Calculated properties

Experimentally, Ag3AsS4 (Pmn21) has a volume of 22.33 Å³/atom (diffraction). With r²SCAN+rVV10, we obtain for Ag3AsS4 [#31] a volume of 21.8 Å³/atom.
Calculations on Co6AlGe [#225] with r²SCAN yield a volume of 11.6 Å³/atom.
With r²SCAN, we obtain for WRh31 [#221] a volume of 13.8 Å³/atom.
Calculations on CrGa15Si8Te8 [#5] with r²SCAN+rVV10 yield a volume of 25.5 Å³/atom.
With HSE06, we obtain for Zn3Ni36RhO40 [#2] a volume of 9.2 Å³/atom.
Experiment gives PN9S (P21/c) a volume of 16.36 Å³/atom (150 K, diffraction). With r²SCAN+rVV10, we obtain for PN9S [#14] a volume of 15.8 Å³/atom.
With r²SCAN+rVV10, we obtain for KRu2P2 [#139] a volume of 19.7 Å³/atom.
With r²SCAN, we obtain for Hf3Mo2N3 [#139] a volume of 12.8 Å³/atom.
With r²SCAN, we obtain for CeNiC2 [#38] a volume of 13.2 Å³/atom.
With r²SCAN, we obtain for ordered Hf0.25Ti0.75 [#194] a volume of 18.6 Å³/atom.
With r²SCAN, we obtain for MgIr4B4 [P42/n] a volume of 12.4 Å³/atom.
Calculations on CdBeSi2N4 [#82] with r²SCAN yield a volume of 10.1 Å³/atom.
With HSEsol, we obtain for Ag8Mg16Ga7AlTe32 [#121] a volume of 31.4 Å³/atom.
Calculations on BaAu2Sb2 [#11] with r²SCAN+rVV10 yield a volume of 26.3 Å³/atom.
With HSE06+D3, we obtain for MgGeI2Br2 [R-3m] a volume of 30.5 Å³/atom.
With r²SCAN+rVV10, we obtain for Hf6Zn6N [#227] a volume of 16.0 Å³/atom.